Task: estimate the DFT-PBEsol result for SrBiO2I in Cmcm, #63 (-1% biaxial strain parallel to (010)).
Answer: strain energy 1.781 meV/atom and average in-plane stress (tensile positive) -1.189 GPa

Task: estimate the DFT-PBEsol result for ZnP4 (zinc tetraphosphide) in P41212, #92.
Answer: cell volume per atom 18 Å3/atom

Q: What does DFT (LDA) give for Ge3Si5C4 in P3m1, #156 (at 4.5 GPa) (remark: doubtful: the k-mesh, or the interpolation on it, may be too coarse)?
A: The density of states within about 0.4 eV of the Fermi energy is 0.295 states/eV per atom.

Task: estimate the SCAN result for Pt2PdRuSi4 in Pm, #6.
Answer: density of states within about 0.2 eV of the Fermi energy 0.245 states/eV per atom

Q: What does Stillinger-Weber (force field) give for CdHgS2 in R3m, #160 (uniaxially strained by +1% along [11-20], zero transverse strain)?
A: The lowest zone-center optical phonon frequency (negative if imaginary) is 74.06 cm^-1.

Q: What does PET-OMat-S (machine-learned potential) give for wurtzite gallium arsenide in P63mc, #186?
A: The lowest zone-center optical phonon frequency (negative if imaginary) is 52.38 cm^-1.

Task: estimate the TPSS result for Li2TiMoO6 in R-3, #148.
Answer: computed min. direct gap 1.997 eV

Task: estimate the DFT-PBEsol result for Cd2SSe in P3m1, #156 ((0001) in-plane biaxial strain of +2.25%, no out-of-plane cell relaxation).
Answer: strain energy 9.630 meV/atom and average in-plane stress (tensile positive) 2.554 GPa

Q: What does EAM (force field) give for MoCoNiCu in I-4m2, #119 (+0.75% shear deformation between [110] and [001])?
A: The strain energy is 0.158 meV/atom and the shear stress is 0.547 GPa.

Q: What does PBE+D3(BJ) give for 1T-hafnium disulfide in P-3m1, #164 (uniaxially strained by -1% along [1-100]) (remark: doubtful)?
A: The CBM effective mass is 0.52 m_0.

Q: What does PW91 give for Ag2Hg in P6/mmm (on the lattice of Ag2Bi)?
A: The density of states within about 0.2 eV of the Fermi energy is 0.394 states/eV per atom.

Q: What does DFT (r2SCAN) give for Mo4IrPt2Ag in Pmm2, #25 ((001) in-plane biaxial strain of +1.5%, no out-of-plane cell relaxation)?
A: The computed band-gap energy is 0.0 eV.

Q: What does MACE-MPA-0 (machine-learned potential) give for NaSrNbBiO6 in F-43m, #216?
A: The cell volume per atom is 15 Å3/atom.

Q: What does DFT-PBE give for Tl2Pb2CuO6 in I4/mmm, #139 (at 2.5 GPa)?
A: The dilatation ΔV/V is -2.822 %.

Task: estimate the DFT-PBE result for skutterudite EuOs4Sb12 (uniaxially strained by +3% along [111]).
Answer: computed band-gap energy 0.0 eV

Task: estimate the DFT (r2SCAN) result for LaCo2F8 in I-42m, #121.
Answer: net magnetization 0.6 μB/atom

Q: What does DFT-PBEsol give for ferroelectric lithium tantalate?
A: The cell volume per atom is 10 Å3/atom.
When it is measured, the volume is 10.56 Å³/atom (diffraction).

Q: What does PET-OMAD-S (machine-learned potential) give for Tl3BrI2 in P4/mmm?
A: The lowest zone-center optical phonon frequency (negative if imaginary) is 13.88 cm^-1.

Task: estimate the PET-OMat-S (machine-learned potential) result for Lu2CuGa8 in P4/mmm.
Answer: bulk modulus B 71 GPa

Q: What does DFT-PBEsol give for ScInS2Se in P2/m, #10?
A: The mass density is 4.466 g/cm3, the average nearest-neighbor distance ⟨dNN⟩ is 2.562 Å, the a-axis length is 3.852 Å, the b-axis lattice constant is 3.666 Å, the c-axis length is 8.126 Å and the lattice angle β of the conventional cell is 101.1 deg.

Task: estimate the HSE03 result for In2Al3As5 in R3m.
Answer: computed band-gap energy 1.1 eV

Q: What does DFT (LDA) give for MnO (manganese(II) oxide) in C2/m, #12?
A: The net magnetization is 1.5 μB/atom.

Q: What does DFT (r2SCAN) give for Hf2TiVO8 in Cm, #8 (uniaxially strained by -0.75% along [001])?
A: The maximum spin magnetic moment on a single atom is 1.012 Bohr magnetons, the strain energy is 0.497 meV/atom and the tension-positive uniaxial stress is -1.438 GPa.

Q: What does DFT (r2SCAN) give for PbCdSeTe in R3m, #160 (uniaxially strained by -0.8% along [0001])?
A: The lowest zone-center optical phonon frequency (negative if imaginary) is 47.41 cm^-1.

Task: estimate the PET-OMAD-S (machine-learned potential) result for hcp magnesium in P63/mmc, #194 (-2% biaxial strain parallel to (0001)) (remark: without LO-TO splitting).
Answer: maximum zone-center phonon frequency (no LO-TO splitting) 262 cm^-1
In the lab, unstrained Mg (hcp, P63/mmc) shows a highest zone-centre phonon of 7.23 THz (290 K, Γ3+ mode, from force-constant fit to measured phonon data).

Q: What does DFT-PBEsol give for Zr5Al2C3 in R-3m, #166 (uniaxially strained by +3% along [11-20])?
A: The cell volume per atom is 16 Å3/atom.

Task: estimate the DFT (LDA) result for FeAl2F9 in P-3m1, #164 (-1% biaxial strain parallel to (0001)).
Answer: maximum spin magnetic moment on a single atom 4.311 Bohr magnetons

Task: estimate the LAK result for CoFe2O4 (cobalt ferrite) in Fd-3m, #227.
Answer: density of states within about 0.4 eV of the Fermi energy 0.740 states/eV per atom, spin polarization near EF 43.55 % and maximum spin magnetic moment on a single atom 2.526 Bohr magnetons

Task: estimate the DFT (r2SCAN) result for tetragonal indium monotelluride in I4/mcm, #140 (+2.25% shear deformation between [001] and [100]).
Answer: average nearest-neighbor distance ⟨dNN⟩ 3.024 Å, minimum distance from In to its nearest neighbors 2.830 Å and longest center-to-vertex distance in the In coordination polyhedron 3.670 Å

Q: What does DFT-PBE give for BaPbSn2O6 in I-42m (+1.5% biaxial strain in the (001) plane) (remark: doubtful)?
A: The mh* (harmonic average over directions) is 1.532 m_0.

Task: estimate the PET-OMAD-S (machine-learned potential) result for ZrTi3Si2Ge2 in Pmm2, #25.
Answer: cell volume per atom 16 Å3/atom

Q: What does SevenNet-l3i5+D3(BJ) (machine-learned potential) give for ZnSnO3 (zinc metastannate) in R3m, #160?
A: The formation energy is -1.5 eV/atom.